{"compound": "ordered Hf₀.₂₅Zr₁.₇₅N", "space_group": "P3m1, No. 156", "method": "DFT (r2SCAN)", "transverse elastic wave velocity in the polycrystal [km/s]": 2.765, "Debye temperature derived from elastic moduli [K]": 364.5}
{"compound": "Hf2MoSi2", "space_group": "P4/mbm", "system": "(100) surface, 9.9 Å film", "method": "DFT-PBEsol", "DOS within ~0.2 eV of E_F [states/eV per atom]": 0.757}
{"compound": "YRhPdIn", "space_group": "F4̄3m, No. 216", "method": "DFT-PBEsol", "enthalpy of formation [eV/atom]": -0.74}
{"compound": "Ga₂AlB₃As₆", "space_group": "Cm, No. 8", "system": "Bᵢ (q = 0), 48-atom simulation cell, with respect to the elemental phases", "method": "hybrid DFT (HSE06)", "remark": "doubtful: it includes the strain energy of another functional's geometry", "ΔE_f [eV]": 2.95}
{"compound": "BaPdP", "space_group": "I4₁md, No. 109", "system": "(110) slab, 12.4 Å slab", "method": "r2SCAN+SOC", "DOS within ~0.2 eV of E_F [states/eV per atom]": 0.534}
{"compound": "La₄RuIr", "space_group": "Cmmm, No. 65", "system": "(100) slab, 14.1 Å slab", "method": "r2SCAN+SOC", "vacuum work function [eV]": 2.62}
{"compound": "CaCu₂O₃", "space_group": "Pmmn, No. 59", "system": "Cr_Ca, substituted fraction x = 1/8", "method": "hybrid DFT (HSE06)", "spin polarization around the Fermi energy [%]": -7.94, "max. atomic spin moment m_s [μB]": 2.596}
{"compound": "Sr₂CaWO₆", "space_group": "P2₁/c, No. 14", "system": "S_O (site 1 of 3), substituted fraction x = 1/24", "method": "DFT-PBEsol", "remark": "doubtful: the cell isn't fully relaxed", "substitution energy [eV]": 3.62}
{"compound": "Ba₂SrAl₂SnO₉", "space_group": "P3̄m1, No. 164", "method": "DFT (r2SCAN)", "DOS within ~0.4 eV of E_F [states/eV per atom]": 0.704, "mixing enthalpy with respect to P3̄m1 Sr₃Al₂SnO₉ and P3̄m1 Ba₃Al₂SnO₉ [meV/atom]": 2.227}
{"compound": "Zr4C2TeSe", "space_group": "P-6m2", "system": "(11-20) surface, 8.7 Å film", "method": "HSEsol", "remark": "doubtful: it includes the strain energy of another functional's geometry", "E_surf [J/m2]": 2.08}
{"compound": "TiCu7Al5", "space_group": "C2", "system": "Si substituting for Al (next to 6 Cu), 1 in 10", "method": "r2SCAN+D3(BJ)-ATM", "substitution energy [eV]": 0.16}
{"compound": "CoIrSi₄", "space_group": "P4/mmm, No. 123", "system": "Pt_Ir, substituted fraction x = 1/4", "method": "BLYP", "DOS within ~0.4 eV of E_F [states/eV per atom]": 0.299}
{"compound": "α-V₂O₅", "system": "(100) slab, 8.8 Å slab", "method": "PET-OMAD-S (machine-learned potential)", "E_surf [J/m2]": 0.69}
{"compound": "BaCoSO", "space_group": "P2₁/m, No. 11", "system": "As_S, substituted fraction x = 1/8", "method": "hybrid DFT (HSE06)", "calculated maximum gap around the Fermi energy [eV]": 1.406, "calculated gap between the highest occupied and lowest unoccupied levels [eV]": 1.406, "net μ_spin per cell [μB]": 1, "max. atomic spin moment m_s [μB]": 2.505, "experimental value": "undoped BaCoSO (Cmcm): band gap = 1.3 eV (single crystal, 295 K, optical conductivity from reflectance)"}
{"compound": "MgIn2Po4", "space_group": "I-42m", "method": "hybrid DFT (HSE06)", "unit-cell parameter a [Å]": 6.448, "c [Å]": 12.95, "ρ [g cm⁻³]": 6.723, "average nearest-neighbor distance [Å]": 2.906, "shortest interatomic distance d_min [Å]": 2.904}
{"compound": "PbCd₂SeTe₂", "space_group": "Cm, No. 8", "method": "hybrid DFT (HSE06)", "enthalpy of formation [eV/atom]": -0.51}
{"compound": "TeSe2", "space_group": "R-3m", "system": "sheet, 1 layer", "method": "optPBE-vdW", "cleaving energy [J/m2]": 0.33}
{"compound": "TiV₃", "space_group": "P4/nmm, No. 129", "system": "(101) slab, 8.7 Å slab", "method": "hybrid DFT (HSE06)", "remark": "doubtful: it includes the strain energy of another functional's geometry", "E_surf [J/m2]": 2.43}
{"compound": "SrCa₄Ag₂", "space_group": "P2₁/m, No. 11", "system": "Va_Ca (q = 0) (3-fold site), 28-atom simulation cell, with respect to the elemental phases", "method": "DFT (r2SCAN)", "ΔE_f [eV]": 1.42}
{"compound": "Ru₃Co₅Si₈", "space_group": "R3, No. 146", "system": "Va_Co (q = 0) (next to 7 Si), 32-atom simulation cell, with respect to the elemental phases", "method": "SevenNet-0 (machine-learned potential)", "ΔE_f [eV]": 1.23}
{"compound": "Ca₂Au₃InAl₄", "space_group": "P4̄m2, No. 115", "system": "Cd_In, substituted fraction x = 1/4", "method": "PET-OMAD-S (machine-learned potential)", "substitution energy [eV]": 0.03}
{"compound": "Pt2Si", "space_group": "I4/mmm", "system": "Sn substituting for Pt, 1 in 16", "method": "DFT (r2SCAN)", "remark": "doubtful", "substitution energy [eV]": 3.30}
{"compound": "ScAsTe", "space_group": "Pnma", "method": "DFT (r2SCAN)", "remark": "doubtful: the gap is so narrow that the bands may be inverted", "hole effective mass m_h* harmonically averaged over directions [m0]": 0.351}
{"compound": "scheelite-type CaMoO4", "space_group": "I41/a", "system": "Pb substituting for Mo, 1 in 8", "method": "SCAN+rVV10", "net μ_spin per cell [μB]": 2.001, "max. atomic spin moment m_s [μB]": 0.562}